First-principles data

Q: What does HSE06 give for Co2P2Zr (space group P-3m1) (at 4.5 GPa) (remark: without LO-TO splitting)?
A: The highest phonon wavenumber at q = 0 (without LO–TO splitting) is 433 cm-1.

Q: What does PBEsol give for SrTiO3 (space group R-3) (remark: without LO-TO splitting)?
A: The highest phonon wavenumber at q = 0 (without LO–TO splitting) is 688 cm-1.
In experiments on SrTiO3 (cubic perovskite, Pm-3m), the highest zone-centre phonon is 546.1 cm⁻¹ (single crystal, 300 K, FTIR reflectivity).

Q: What does PET-OMat-S (machine-learned potential) give for In6NP3Sb2 (space group P3m1) (remark: without LO-TO splitting)?
A: The highest phonon wavenumber at q = 0 (without LO–TO splitting) is 476 cm-1.

Task: estimate the optB88-vdW result for AlCuPdRh (space group F-43m) (at 12 GPa) (remark: without LO-TO splitting).
Answer: highest phonon wavenumber at q = 0 (without LO–TO splitting) 301 cm-1

Q: What does MACE-MPA-0 (machine-learned potential) give for Al3As2BN2 (space group P3m1) (remark: without LO-TO splitting)?
A: The highest phonon wavenumber at q = 0 (without LO–TO splitting) is 651 cm-1.

Q: What does optB88-vdW give for S2Sc2Te (space group P-3m1) (remark: without LO-TO splitting)?
A: The highest phonon wavenumber at q = 0 (without LO–TO splitting) is 315 cm-1.

Task: estimate the r2SCAN result for As3Ga2In4Sb3 (space group P3m1) (-1% uniaxial strain along [1-100]) (remark: without LO-TO splitting).
Answer: highest phonon wavenumber at q = 0 (without LO–TO splitting) 246 cm-1

Task: estimate the HISS result for Ba2CuSe3 (space group Immm) (remark: without LO-TO splitting).
Answer: highest phonon wavenumber at q = 0 (without LO–TO splitting) 232 cm-1

Q: What does PBEsol give for AuGaLaNi (space group R3m) (remark: without LO-TO splitting)?
A: The highest phonon wavenumber at q = 0 (without LO–TO splitting) is 210 cm-1.

Task: estimate the PET-OMat-S+D3(BJ) (machine-learned potential) result for F2Ga2MoO8W (space group P-4m2) (+0.8% uniaxial strain along [100]) (remark: without LO-TO splitting).
Answer: highest phonon wavenumber at q = 0 (without LO–TO splitting) 959 cm-1

Q: What does r2SCAN give for TaCu2Al (space group P4/mmm) (remark: without LO-TO splitting)?
A: The highest phonon wavenumber at q = 0 (without LO–TO splitting) is 299 cm-1.

Q: What does r2SCAN give for Cd3HgS2Se2 (space group R3m) (remark: without LO-TO splitting)?
A: The highest phonon wavenumber at q = 0 (without LO–TO splitting) is 284 cm-1.

Q: What does SG4 give for Al5GaN5Sb (space group R3) (remark: without LO-TO splitting)?
A: The highest phonon wavenumber at q = 0 (without LO–TO splitting) is 689 cm-1.

Q: What does r²SCAN+D3(BJ)-ATM give for BrO6PtRb (space group P312) (on the lattice of RbPtO6I) (remark: without LO-TO splitting)?
A: The highest phonon wavenumber at q = 0 (without LO–TO splitting) is 672 cm-1.

Task: estimate the optB86b-vdW result for NiSi2 (space group Fm-3m) (-2.25% biaxial strain in the (110) plane) (remark: without LO-TO splitting).
Answer: highest phonon wavenumber at q = 0 (without LO–TO splitting) 352 cm-1

Task: estimate the r2SCAN result for MnNiO2 (space group Cmmm) (at 4 GPa) (remark: without LO-TO splitting).
Answer: highest phonon wavenumber at q = 0 (without LO–TO splitting) 526 cm-1

Q: What does r2SCAN give for AsCaCu (space group P63/mmc) (remark: without LO-TO splitting)?
A: The highest phonon wavenumber at q = 0 (without LO–TO splitting) is 250 cm-1.

Q: What does PBEsol give for HfTiAu2 (space group P4mm) (at 2.5 GPa) (remark: without LO-TO splitting)?
A: The highest phonon wavenumber at q = 0 (without LO–TO splitting) is 261 cm-1.

Q: What does PBEsol give for Mg6SeTe5 (space group R3) (+3% biaxial strain in the (10-10) plane, other dimensions held) (remark: without LO-TO splitting)?
A: The highest phonon wavenumber at q = 0 (without LO–TO splitting) is 255 cm-1.

Q: What does PBEsol give for CdPb3Te4 (space group Pmmm) (+1% biaxial strain in the (001) plane) (remark: without LO-TO splitting)?
A: The highest phonon wavenumber at q = 0 (without LO–TO splitting) is 114 cm-1.

Q: What does LDA give for Br2CY2 (space group R-3m) (+2.4% shear strain between [11-20] and [0001]) (remark: without LO-TO splitting)?
A: The highest phonon wavenumber at q = 0 (without LO–TO splitting) is 515 cm-1.

Task: estimate the rev-vdW-DF2 result for tetragonal OPb (+1.5% uniaxial strain along [001]) (remark: without LO-TO splitting).
Answer: highest phonon wavenumber at q = 0 (without LO–TO splitting) 398 cm-1

Q: What does r2SCAN give for As2BaCa (space group P-6m2) (remark: without LO-TO splitting)?
A: The highest phonon wavenumber at q = 0 (without LO–TO splitting) is 228 cm-1.

Task: estimate the r2SCAN result for Cd2HgSeTe2 (space group Cm) (+1.12% shear strain between [001] and [010]) (remark: without LO-TO splitting).
Answer: highest phonon wavenumber at q = 0 (without LO–TO splitting) 173 cm-1

Q: What does LDA give for FeO4 (space group I-42m) (at 6 GPa) (remark: without LO-TO splitting)?
A: The highest phonon wavenumber at q = 0 (without LO–TO splitting) is 1006 cm-1.

Task: estimate the SevenNet-0 (machine-learned potential) result for H5InK2 (space group P4/mmm) (remark: without LO-TO splitting).
Answer: highest phonon wavenumber at q = 0 (without LO–TO splitting) 1359 cm-1

Q: What does HSE06 give for CsGeSbI6 (space group P312) (at 3 GPa) (remark: without LO-TO splitting)?
A: The highest phonon wavenumber at q = 0 (without LO–TO splitting) is 176 cm-1.

Task: estimate the PET-OMAD-S+D3(BJ) (machine-learned potential) result for SrCa2NP (space group P4/mmm) (remark: without LO-TO splitting).
Answer: highest phonon wavenumber at q = 0 (without LO–TO splitting) 379 cm-1

Task: estimate the PBEsol result for Ag2B2TeS2Se (space group C2) (+1.2% biaxial strain in the (001) plane) (remark: without LO-TO splitting).
Answer: highest phonon wavenumber at q = 0 (without LO–TO splitting) 654 cm-1

Q: What does HSE06 give for Br2INa (space group P63/mmc) (remark: without LO-TO splitting)?
A: The highest phonon wavenumber at q = 0 (without LO–TO splitting) is 211 cm-1.

Task: estimate the PBEsol result for I3SbZn3 (space group Pm) (remark: without LO-TO splitting).
Answer: highest phonon wavenumber at q = 0 (without LO–TO splitting) 245 cm-1

Task: estimate the PBEsol result for C4NbTa2V (space group Pmmm) (remark: without LO-TO splitting).
Answer: highest phonon wavenumber at q = 0 (without LO–TO splitting) 728 cm-1